Computed values

Within r2SCAN+rVV10, Cu3PtTe2I3 (P-3m1, no. 164) is found to have a V/N of 26.5 Å^3/atom.
Within HSE06, RbAuSe3 (C2/c, no. 15) is found to have a calculated minimum vertical gap between the valence and conduction bands of 2.04 eV.
cubic cadmium(II) fluoride was studied in PBE, where its calculated E_g equals 2.92 eV. As measured, it has a band gap of 8.0 eV (approximate value).
Gd2H4Te (R-3m) was studied in r²SCAN, where its maximum magnetic moment on an individual atom equals 6.87 μB, its magnetisation μ_0M equals 0.00 T and its energetic preference for ferromagnetism over the lowest-lying alternative ordering equals -8 meV per magnetic atom.
Ni3CoO4 (Pm-3m, no. 221) was studied in r2SCAN+U+rVV10, where its calculated minimum vertical gap between the valence and conduction bands equals 3.00 eV.
Within r²SCAN, Sr3N2(CN2)2 (P-1, no. 2) is found to have a V/N of 16.0 Å^3/atom.
Within r2SCAN+U+rVV10, SrFeO4 (I41/a) is found to have a calculated minimum vertical gap between the valence and conduction bands of 1.71 eV.
Tl2PrAg3Te4 (Pnma) was studied in r2SCAN+rVV10 (remark: 4f moments left out), where its magnetic moment per atom equals 0.00 μ_B/atom.
CsCr5Se8 (C2/m, no. 12) was studied in r2SCAN fit to orders, where its magnon bandwidth from energy mapping equals 86 meV, its Curie–Weiss temperature Θ_CW from exchange parameters fitted to magnetic orderings equals 281 K and its D_sw (energy-mapping method) equals 81 meV Å².
Within PBE, BaAu2P4 (Fddd, no. 70) is found to have a ρ_calc of 6.56 g/cc, a decomposition energy ΔE_d (compound minus competing phases) of -39 meV atom⁻¹ and a crystal binding energy relative to isolated atoms of 3.64 eV per atom.
SrCd2I6 (P-3m1, no. 164) was studied in r2SCAN+rVV10, where its ρ_calc equals 5.15 g/cc, its decomposition energy ΔE_d (compound minus competing phases) equals 30 meV atom⁻¹ and its crystal binding energy relative to isolated atoms equals 2.57 eV per atom.
Within HSE06, Sr3Lu4O9 (C2/m, no. 12) is found to have a calculated minimum vertical gap between the valence and conduction bands of 4.91 eV, a ρ_calc of 7.87 g/cc and a decomposition energy ΔE_d (compound minus competing phases) of 46 meV atom⁻¹.
Within r²SCAN, PbOsF6 (P-1) is found to have a calculated minimum vertical gap between the valence and conduction bands of 0.83 eV.
Within r2SCAN+rVV10, Rb2TcBr6 (Fm-3m, no. 225) is found to have a heat of formation of -1.31 eV per atom.
Within r²SCAN, Y2MnFeO6 (P21/c, no. 14) is found to have a ρ_calc of 5.68 g/cc, a decomposition energy ΔE_d (compound minus competing phases) of 6 meV atom⁻¹ and a crystal binding energy relative to isolated atoms of 6.23 eV per atom.
Within r²SCAN, V6O13 (C2/m) is found to have a maximum magnetic moment on an individual atom of 0.75 μB, a magnetisation μ_0M of 0.22 T and a modulus of the electron spin polarization P(E_F) of 100 %.
Within PBE, V2FeB7 (R-3m, no. 166) is found to have a maximum magnetic moment on an individual atom of 1.41 μB, a magnetisation μ_0M of 0.00 T, a modulus of the electron spin polarization P(E_F) of 0.0 % and an energetic preference for ferromagnetism over the lowest-lying alternative ordering of -15 meV per magnetic atom.
Within r²SCAN, NaLi2AlH6 (C2/c, no. 15) is found to have a V/N of 9.1 Å^3/atom.
LiH5TeO6 (P1, no. 1) was studied in r²SCAN, where its heat of formation equals -1.18 eV per atom.
wurtz-stannite Cu2MgSiS4 was studied in r²SCAN, where its ρ_calc equals 3.43 g/cc, its decomposition energy ΔE_d (compound minus competing phases) equals 2 meV atom⁻¹ and its crystal binding energy relative to isolated atoms equals 4.09 eV per atom. Experiment gives Cu2MgSiS4 (Pmn21) a density of 3.392 g/cm³ (orthorhombic, from X-ray cell).
Within r2SCAN+U, LiV4O8 (Pm) is found to have a ρ_calc of 4.17 g/cc and a decomposition energy ΔE_d (compound minus competing phases) of 48 meV atom⁻¹.
Within vdW-DF3-opt2, molybdenum dioxydibromide (MoO2Br2) (Cc, no. 9) is found to have an E_exfol of 14.1 meV/Å^2.
Co3V3O8 (Imm2, no. 44) was studied in r²SCAN, where its maximum magnetic moment on an individual atom equals 2.53 μB, its magnetisation μ_0M equals 0.32 T, its modulus of the electron spin polarization P(E_F) equals 100 % and its energetic preference for ferromagnetism over the lowest-lying alternative ordering equals -61 meV per magnetic atom.
Rb2Li4O3 (C2/m, no. 12) was studied in r2SCAN+U, where its V/N equals 13.4 Å^3/atom.
LiLaMn2O6 (R32, no. 155) was studied in r²SCAN, where its ρ_calc equals 5.68 g/cc and its crystal binding energy relative to isolated atoms equals 5.37 eV per atom.
Na5Fe3O8 (P43212, no. 96) was studied in r2SCAN+U, where its magnetic moment per atom equals 0.00 μ_B/atom.
Mo2RuB2 (P4/mbm, no. 127) was studied in r²SCAN, where its heat of formation equals -0.31 eV per atom.
Within r²SCAN, Hf2Rh4GaSb (P4/mmm) is found to have a magnetic moment per atom of 0.00 μ_B/atom.
Within PBE, U3Si (Fm-3m) is found to have a heat of formation of -0.04 eV per atom. Measurements on U3Si (I4/mcm) find a formation enthalpy of -0.271 eV per atom (at 298 K, by calorimetry).
Within r²SCAN, silver difluoride (AgF2) (Cmce, no. 64) is found to have a heat of formation of -1.32 eV per atom. As measured, AgF2 (distorted rutile type) has a formation enthalpy of -365 kJ/mol, or -1.26 eV/atom.
BaAgF6 (C2/m, no. 12) was studied in r²SCAN, where its V/N equals 14.9 Å^3/atom.
RbVN2 (I-42d) was studied in PBE, where its V/N equals 17.6 Å^3/atom.